Simulation summary

Formula & Space group & Case & Method & Remark & Result & measured \\
\hline
bct elemental tin & I4/mmm & (110) in-plane biaxial strain of +2.4% & LDA & - & volume 26.2 Å³ per atom & unstrained Sn (I4/mmm): volume = 29.51 Å³/atom (diffraction) \\
HfNbO4 & R-3m & biaxially strained by -1% in the (0001) plane & PBEsol & - & density of states within about 0.2 eV of the Fermi level 0.903 states/eV per atom; energy relative to the unstrained cell 1.409 meV/atom; mean in-plane stress, positive in tension -2.832 GPa & - \\
β-quartz silicon(IV) oxide & - & (10$\bar{1}$0) in-plane biaxial strain of +0.8% & GLLB-SC & doubtful & hole mass (harmonic mean over directions) 3.615 m_e & - \\
ZnSiN2 & P3m1 & - & revPBE & - & bulk modulus 155 GPa & - \\